When unstrained BAs (F-43m) is measured, the volume is 13.63 Å³/atom (diffraction). Calculations on cubic BAs (F-43m) (-3% uniaxial strain along [001]) with r2SCAN+D3(BJ)-ATM yield a volume of 13.3 Å³ per atom.
With HSE06+D3, we obtain for PtN₂O₂ (R3̄m) (+4.5% (0001) biaxial strain) (remark: doubtful: two programs disagree under rev-vdW-DF2) a lattice constant c of 23.74 Å.
Calculations on PbSr₃O₄ (Amm2) with mBJ yield a hole mass (harmonic mean over directions) of 0.350 m_e.
With r2SCAN+SOC, we obtain for Hf₂CS MAX phase (P6₃/mmc) a density of states within about 0.2 eV of the Fermi level of 0.176 states/eV per atom.